Formula  Symmetry  System  lab value  Theory  Remark  Result
Ga₂NP  R3m  -  -  DFT (PBEsol)  -  D(E) averaged from about 0.2 eV below to about 0.2 eV above E_F 0.079 states/eV per atom
Ti₂Si₃C₅  R3m  +1.6% uniaxial strain along [1-100]  -  DFT (r2SCAN)  doubtful  m_h* (harmonic average over directions) 0.725 m0
KNa₂PS₄  I-42m  -  -  DFT (r2SCAN)  -  frequency of the lowest Γ-point optical mode (negative values denote imaginary frequencies) 70.26 cm⁻¹
wurtzite SiGe  P63mc  -  -  DFT (PBE)  -  calculated minimum direct band gap 0.388 eV
4H-carborundum  P6₃mc  -  -  DFT-LDA  doubtful: it includes the strain energy of another functional's geometry  energy relative to the R3m phase -596.1 meV atom⁻¹
iridium  Fd-3m  -  -  DFT (r2SCAN)  without LO-TO splitting  highest-frequency Γ mode without LO–TO splitting 322 cm⁻¹
GaAl₃O₆  R3  +1.2% biaxial strain in the (0001) plane  -  PBE+D3  -  m_h* (harmonic average over directions) 1.881 m0
rock-salt BaO  Fm-3m  -  band gap = 3.9 eV  PBE0  -  calculated energy gap 4.2 eV
niobium monophosphide  P6₃/mmc  -  -  WC  -  volume per atom 19 Å^3/atom
RhFe  Cmmm  -  -  vdW-DF2  -  calculated energy gap 0.0 eV
Th₂Ga  I4/mcm  -  -  WC  -  D(E) averaged from about 0.2 eV below to about 0.2 eV above E_F 0.975 states/eV per atom
MnAs  P63/mmc  -  ordered moment = 3.3 μB (for Mn, at 4 K, by neutron diffraction)  DFT (PBEsol)  -  D(E) averaged from about 0.2 eV below to about 0.2 eV above E_F 0.725 states/eV per atom; near-E_F spin polarization -16.14 %; largest on-site spin moment 2.507 μ_B
stannous selenide  -  two-dimensional (2D) nanosheet, +1% biaxial strain in its plane  -  DFT (PBE)  doubtful: the k-points may have missed a band edge, or a crossing of bands  ionization energy 4.3 eV
orthorhombic tridymite (silicon(IV) oxide)  C222₁  -  volume = 15.08 Å³/atom (diffraction)  DFT (PBEsol)  -  volume per atom 15 Å^3/atom
Sn4SiC3  Pmm2  -  -  rVV10  -  volume per atom 20 Å^3/atom
RuPtNi2Al8  C2  +2.25% shear strain between [010] and [100]  -  PET-OMAD-S (machine-learned potential)  -  strain energy E_s 1.249 meV atom⁻¹; shearing stress (τ) 1.183 GPa
FeSbO4  F222  +0.8% biaxial strain in the (100) plane  -  DFT (r2SCAN)  -  maximum first-shell Sb–neighbour separation r_max 1.990 Å; out-of-plane strain normal to (100) -0.405 %
cubic perovskite BaRuO3  Pm-3m  -  saturation moment per atom = 0.16 μB (3C cubic perovskite)  DFT (PBE)  doubtful  net magnetization 0.3 Bohr magnetons per atom
CoAgAl2  P3m1  -  -  EAM (force field)  doubtful: it relaxed to a cell whose proportions differ from the given one's by over 8%  volume per atom 15 Å^3/atom
TaWC₂  Pmm2  -1% biaxial strain in the (001) plane  -  RPBE  -  D(E) averaged from about 0.2 eV below to about 0.2 eV above E_F 0.605 states/eV per atom; mean carrier speed at the Fermi energy 3.661 10⁵ m/s
TaSi2C3  P3m1  -  -  PW91  -  D(E) averaged from about 0.2 eV below to about 0.2 eV above E_F 0.340 states/eV per atom
Mg₅ZnTe₆  P31m  on the lattice of ZnCd5Te6  -  DFT (PBEsol)  -  electron effective mass 0.16 m0
VMoSiN  R3m  at 1.5 GPa  -  DFT (PBEsol)  -  D(E) averaged from about 0.2 eV below to about 0.2 eV above E_F 0.684 states/eV per atom; mean carrier speed at the Fermi energy 3.211 10⁵ m/s
MgZnW₂O₈  P2  -  -  DFT (PBE)  -  frequency of the lowest Γ-point optical mode (negative values denote imaginary frequencies) 87.35 cm⁻¹; average ε_∞ 4.809; static refractive index n(0) averaged over directions 2.193
InGa₃Al₂P₆  Pm  +0.5% uniaxial strain along [010]  -  DFT (PBE)  -  strain energy E_s 0.226 meV atom⁻¹; uniaxial stress (tension positive) 0.584 GPa
WMo₃STe₇  Pm  -  -  r2SCAN+D3(BJ)  -  minimum first-shell coordination distance d_min of W 2.577 Å; maximum first-shell W–neighbour separation r_max 2.951 Å
NbS2  -  sheet  -  DFT (PBEsol)  -  length of lattice vector a 3.300 Å; average nearest-neighbor distance 2.460 Å; thickness d from the bottommost to the topmost atom 3.113 Å
RuFeSi₄  P4/mmm  -  -  DFT (PBE)  -  D_calc 5.342 g/cm3; average nearest-neighbor distance 2.338 Å; length of lattice vector a 3.698 Å; lattice parameter c 6.119 Å; ⟨d_NN⟩ (Fe site, 8-fold coordination) 2.306 Å
GeSi₂N₄  Pm  -  -  MACE-MPA-0 (machine-learned potential)  -  formation enthalpy -0.8 eV per atom
NaSrSn₂O₆  Cmmm  on the lattice of NaSrNb2O6  -  DFT-LDA  doubtful  D(E) averaged from about 0.2 eV below to about 0.2 eV above E_F 0.625 states/eV per atom
zinc telluride  F-43m  -  highest zone-centre phonon = 177 cm⁻¹ (zinc blende, single crystal, 300 K, off-resonance Raman)  DFT (PBEsol)  without LO-TO splitting  highest-frequency Γ mode without LO–TO splitting 182 cm⁻¹
fluorite-type cobalt disilicide  Fm-3m  -1% biaxial strain in the (001) plane  -  DFT-LDA  -  D(E) averaged from about 0.2 eV below to about 0.2 eV above E_F 0.328 states/eV per atom; mean carrier speed at the Fermi energy 7.742 10⁵ m/s; strain energy E_s 2.008 meV atom⁻¹; half-trace of the in-plane stress tensor (compression negative) -2.506 GPa